First-principles data

LDA run on MgB2Br8 in P-3m1 (remark: doubtful: it includes the strain energy of another functional's geometry) finished: formation energy from the elements = -0.8 eV/atom
SevenNet-l3i5 (machine-learned potential) run on hafnium titanate in I4_1md, no. 109 finished: average volume per atom = 12 Å³ per atom
r2SCAN run on InCo4Fe2Ge in R-3m, no. 166 (remark: doubtful) finished: density of states N(E) averaged over approximately EF ± 0.2 eV = 0.231 states/eV per atom, spin polarisation in the vicinity of the Fermi level = 41.91 %
r2SCAN run on PbRbI2Br in Pmmm, no. 47, P = 1.5 GPa, initial space group P21/m finished: average volume per atom = 42 Å³ per atom
rSCAN run on NbTaLi2O6 in R-3, no. 148, uniaxially strained by -3.6% along [0001] finished: calculated min. direct gap = 3.325 eV
LAK run on α-tin in Fd-3m, no. 227, (001) biaxial strain, ε = -0.5% finished: average volume per atom = 38 Å³ per atom; vs measured: unstrained Sn (Fd-3m): volume = 34.19 Å³/atom (diffraction)
PBEsol run on rock-salt ZrN in Fm-3m finished: average volume per atom = 12 Å³ per atom; vs measured: volume = 11.99 Å³/atom (diffraction)
LDA run on Tl2ClI in Amm2, no. 38, uniaxially strained by -1.5% along [100] finished: directionally averaged hole effective mass (harmonic mean) = 0.296 m₀, strain energy = 0.322 meV/atom, applied uniaxial stress (σ > 0 for tension) = -0.220 GPa
PBE run on VCrO3 in R3c, no. 161 finished: net magnetization = 0.2 μB/atom
GFN1-xTB (tight binding) run on GaIn2As3 in P3m1, no. 156 finished: average volume per atom = 26 Å³ per atom
PBE run on Ag2CuSn in Pmm2, -2% biaxial strain in the (001) plane finished: average volume per atom = 18 Å³ per atom
PET-MAD-S 1.6 (machine-learned potential) run on CsCl-type AgLu finished: average volume per atom = 22 Å³ per atom
MACE-MPA-0 (machine-learned potential) run on cubic Laves phase W2Zr, (001) biaxial strain, ε = -3.6% finished: strain energy = 49.45 meV/atom, average in-plane stress (σxx + σyy)/2 (tensile > 0) = -11.92 GPa
r2SCAN run on cadmium gallate in I-4, no. 82 finished: C13 = 74.24 GPa, C33 = 80.91 GPa, C44 = 42.00 GPa, Voigt-Reuss-Hill Poisson ratio ν_VRH = 0.353, aggregate compressional wave velocity VP = 4.808 km s⁻¹, vt (polycrystal) = 2.294 km s⁻¹
r2SCAN+rVV10 run on α-gallium oxide in R-3c, no. 167, uniaxially strained by -0.75% along [1-100] finished: calculated min. direct gap = 3.668 eV; vs measured: unstrained Ga2O3 (α (corundum), R-3c): smallest direct gap = 5.3 eV
PET-MAD-S 1.6 (machine-learned potential) run on Pt in Fm-3m finished: incompressibility = 215 GPa; vs measured: bulk modulus = 277 GPa (equation of state from compression to 100 GPa)
PBEsol run on HfIn2SrO6 in R32, no. 155, external pressure of 12 GPa finished: length of lattice vector a = 5.679 Å, c-axis length = 13.18 Å, D_calc = 8.009 g/cm3, avg. NN distance rNN = 2.048 Å, mean distance between the indium site and the 6 closest atoms = 2.100 Å
PBE run on 2H-silicon carbide, starting prototype: wurtzite finished: calculated min. direct gap = 3.942 eV; vs measured: SiC (3C, F-43m): smallest direct gap = 6.0 eV (298 K)
rSCAN run on SnHfSe2Te2, nanosheet finished: density of states N(E) averaged over approximately EF ± 0.2 eV = 0.241 states/eV per atom
LDA run on Mo3ZrN4 in Cmmm, no. 65 finished: average volume per atom = 10 Å³ per atom
PBE run on TiZr2HfN4 in Pmm2, no. 25 (remark: doubtful: it includes the strain energy of another functional's geometry) finished: formation energy from the elements = -1.7 eV/atom
PBE run on Sn3Ge8Si3 in Cm, no. 8, uniaxially strained by +0.75% along [001] finished: length of lattice vector a = 13.77 Å, length of lattice vector b = 4.138 Å, c-axis length = 12.63 Å, D_calc = 4.741 g/cm3, avg. NN distance rNN = 2.498 Å, shortest Sn–neighbor distance in the first coordination shell = 2.591 Å
revTPSS run on BeBi3PS4 in P-43m (remark: doubtful) finished: average electron effective mass = 0.34 m₀
r2SCAN run on Ga3Pd7 in C2/m, no. 12, -3% biaxial strain parallel to (001), zero out-of-plane strain finished: strain energy = 35.71 meV/atom, average in-plane stress (σxx + σyy)/2 (tensile > 0) = -14.22 GPa